{"formula": "tetragonal ScInS3", "sg": "#141", "case": "spin-unpolarized", "xc": "r2SCAN+rVV10", "E_form [eV per atom]": -1.5}
{"formula": "ScTaN2", "sg": "P4/mmm", "xc": "DFT (r2SCAN)", "E_form [eV per atom]": -1.7}
{"formula": "trigonal Li18PdTa17O36", "sg": "#156", "xc": "DFT (r2SCAN)", "E_form [eV per atom]": -2.5}
{"formula": "hexagonal YCo4B", "sg": "#191", "xc": "revTPSS", "E_form [eV per atom]": -0.3}
{"formula": "monoclinic Nb25S48", "sg": "#8", "xc": "r2SCAN+rVV10", "E_form [eV per atom]": -1.3}
{"formula": "orthorhombic Sr2Ga2O5", "sg": "#55", "xc": "r2SCAN+rVV10", "E_form [eV per atom]": -2.6}
{"formula": "AgFe(SeO3)2", "sg": "Pna21", "xc": "r2SCAN+U", "E_form [eV per atom]": -1.0}
{"formula": "orthorhombic K2(NO2)(NO3)", "sg": "#46", "xc": "DFT (r2SCAN)", "E_form [eV per atom]": -1.0}
{"formula": "Hf2Fe3Ir", "sg": "P63/mmc", "xc": "DFT (r2SCAN)", "E_form [eV per atom]": -0.4}
{"formula": "MgP2O6", "sg": "C2/c", "xc": "hybrid DFT (HSE06)", "E_form [eV per atom]": -2.5}
{"formula": "delta-gallium(II) selenide", "xc": "HSE06+D3", "E_form [eV per atom]": -0.7, "measured": "GaSe (P-6m2): formation enthalpy -159 kJ/mol (298 K)"}
{"formula": "triclinic RbCuTe3", "sg": "#2", "xc": "DFT (r2SCAN)", "E_form [eV per atom]": -0.4}
{"formula": "monoclinic Ga2Al4O9", "sg": "#12", "xc": "DFT (r2SCAN)", "E_form [eV per atom]": -2.9}
{"formula": "Li5Fe3Ti2O10", "sg": "P-1", "xc": "r2SCAN+U", "E_form [eV per atom]": -2.4}
{"formula": "tetragonal Pd2Au5Zn", "sg": "#99", "xc": "DFT (r2SCAN)", "E_form [eV per atom]": -0.2}
{"formula": "orthorhombic Nb36MnSi23", "sg": "#25", "xc": "DFT (PBEsol)", "E_form [eV per atom]": -0.7}
{"formula": "trigonal MgAl36N36", "sg": "#156", "case": "spin-unpolarized", "xc": "DFT (r2SCAN)", "E_form [eV per atom]": -1.5}
{"formula": "cubic Ge32Se31S", "sg": "#221", "xc": "DFT (r2SCAN)", "E_form [eV per atom]": -0.1}
{"formula": "Ba2Mg3Si4", "sg": "C2/m", "xc": "DFT (r2SCAN)", "E_form [eV per atom]": -0.3}
{"formula": "monoclinic Li4Ni2Fe5O12", "sg": "#4", "xc": "r2SCAN+U", "E_form [eV per atom]": -1.7}
{"formula": "BaAl2O4", "sg": "P21", "case": "no spin", "xc": "DFT (r2SCAN)", "E_form [eV per atom]": -3.3, "measured": "BaAl2O4 (P63): formation enthalpy -2324 kJ/mol (298 K, Kubaschewski's thermochemical tables)"}
{"formula": "hcp yttrium", "case": "spin-unpolarized", "xc": "r2SCAN+rVV10", "E_form [eV per atom]": 0.0}
{"formula": "pyrochlore holmium dititanate", "xc": "DFT (r2SCAN)", "E_form [eV per atom]": -3.7}
{"formula": "tetragonal Li2TcF6", "sg": "#136", "xc": "r2SCAN+rVV10", "E_form [eV per atom]": -2.9}